Simulation summary

## Cs3KMn2Cl8 (P-3m1)
r2SCAN+U+rVV10 results
computed band gap: 4.65 eV

## trigonal Tl3Cd2NiF9 (#164)
r2SCAN+U results
computed band gap: 4.07 eV

## PrHBr2 (R3m)
DFT-HSE06 results
remark: 4f levels left out
computed band gap: 4.62 eV

## Na2Sc2TiS6 (C2/m)
DFT-HSE06 results
computed band gap: 1.88 eV

## triclinic C4H4O5N (#2)
DFT-HSE06 results
computed band gap: 4.08 eV

## RbSbB2O6 (Pmn21)
DFT-HSE06 results
computed band gap: 4.84 eV

## monoclinic MnPt2Te6 (#12)
DFT-HSE06 results
computed band gap: 0.00 eV

## monoclinic Cs2CrP3O10 (#14)
DFT-HSE06 results
computed band gap: 5.19 eV

## monoclinic Cu2S2O7 (#15)
DFT-r2SCAN results
computed band gap: 2.23 eV

## triclinic C18H12Br2F4N2 (#2)
DFT-HSE06 results
computed band gap: 4.21 eV

## orthorhombic Cs2NaCrAs2 (#72)
r2SCAN+rVV10 results
computed band gap: 0.00 eV

## orthorhombic Tl2VBr2Cl4 (#71)
DFT-HSE06 results
computed band gap: 1.62 eV

## Cs3PrAc2O6 (C2/m)
DFT-HSE06 results
remark: 4f levels left out
computed band gap: 3.85 eV

## monoclinic Rb2Na4ZnSn2 (#12)
DFT-HSE06 results
computed band gap: 0.00 eV

## triclinic HgAuI3 (#2)
r2SCAN+rVV10 results
computed band gap: 1.66 eV

## rhombohedral Sr5Al9 (#166)
DFT-r2SCAN results
computed band gap: 0.00 eV

## CsSc3F10 (Pmma)
DFT-r2SCAN results
computed band gap: 6.28 eV

## Co2AuS4 (Fd-3m)
DFT-HSE06 results
computed band gap: 0.00 eV

## rhombohedral Hf2Se3 (#148)
DFT-HSE06 results
computed band gap: 0.00 eV

## monoclinic C18H8F6N2 (#14)
DFT-HSE06 results
computed band gap: 3.06 eV

## triclinic C18H28CoN14O2S2 (#2)
DFT-HSE06 results
computed band gap: 3.90 eV

## Mg3CdTe4 (P-43m)
GW (G₀W₀@r2SCAN) results
computed band gap: 3.39 eV
measured: Mg3CdTe4 (alloy, F-43m): band gap 2.8 eV (film)

## cubic Cs2NaZrCl6 (#225)
DFT-HSE06 results
computed band gap: 1.46 eV

## monoclinic CsInUTe3 (#11)
DFT-HSE06 results
computed band gap: 0.00 eV

## KUCl6 (C2)
DFT-HSE06 results
computed band gap: 3.82 eV

## monoclinic ZnMnF4 (#15)
DFT-HSE06 results
computed band gap: 4.59 eV

## triclinic NaFeHfS3 (#2)
DFT-HSE06 results
computed band gap: 0.83 eV

## tetragonal Sr2Al7Si (#115)
DFT-r2SCAN results
computed band gap: 0.00 eV

## orthorhombic Mg3MoN4 (#31)
DFT-HSE06 results
computed band gap: 4.26 eV

## GdLuSb2 (R-3m)
DFT-HSE06 results
computed band gap: 0.00 eV

## hexagonal CaRh3ZnGa (#187)
DFT-r2SCAN results
computed band gap: 0.00 eV

## triclinic Sr11Ru10O33 (#2)
DFT-HSE06 results
computed band gap: 0.68 eV